Computed values

We ran LDA on Pb2LaPS6 in C2/m (remark: doubtful: the average over energy may be far from the value at the Fermi level itself, and can even change the other way) and found that its D(E) averaged from about 0.2 eV below to about 0.2 eV above EF is 0.223 states/eV per atom.
We ran LDA on SnGe2N4 in Imma, no. 74 (+1% biaxial strain in the (001) plane) and found that its hole effective mass mh* harmonically averaged over directions is 0.733 m_e.
We ran PBE on TaSiCSn in Pmm2, no. 25 (-0.8% biaxial strain in the (001) plane) (remark: doubtful) and found that its E_strained − E_unstrained is 1.454 meV per atom.
We ran SevenNet-l3i5 (machine-learned potential) on rock-salt InP in Fm-3m, no. 225 and found that its mean atomic volume is 21.3 Å3/atom. In the lab, InP (F-43m) shows a volume of 25.41 Å³/atom (diffraction).
When Co2PdPtNi2 in P3m1, no. 156 (+0.8% uniaxial strain along [0001]) is calculated with PBEsol, the D(E) averaged from about 0.2 eV below to about 0.2 eV above EF is 1.181 states/eV per atom, the spin polarization P close to the Fermi level is -70.86 %, the maximum local spin moment is 1.867 Bohr magnetons, the E_strained − E_unstrained is 0.762 meV per atom and the uniaxial stress (tension positive) is 2.611 GPa.
We ran rev-vdW-DF2 on beta-GaS in P63/mmc, no. 194 (on the lattice of GaSe) and found that its mean nearest-neighbour (NN) spacing is 2.411 Å and its average distance from the S site to its 3 nearest neighbors is 2.411 Å.
We ran rigid-ion Morse (force field) on MgZn5O6 in Cm, no. 8 and found that its isotropic shear modulus μ (Hill approximation) is 37.50 GPa and its VRH Young's modulus is 103.6 GPa.
We ran PBEsol on rock-salt VC and found that its D(E) averaged from about 0.2 eV below to about 0.2 eV above EF is 0.544 states/eV per atom, its mean magnitude of the group velocity on the Fermi surface is 4.794 10⁵ m/s, its isotropic shear modulus μ (Hill approximation) is 229.9 GPa, its VRH Young's modulus is 559.6 GPa, its C11 is 707.0 GPa and its C12 is 140.4 GPa. In the lab, it shows a shear modulus of 157 GPa (298 K) and a Young's modulus of 430 GPa (cubic).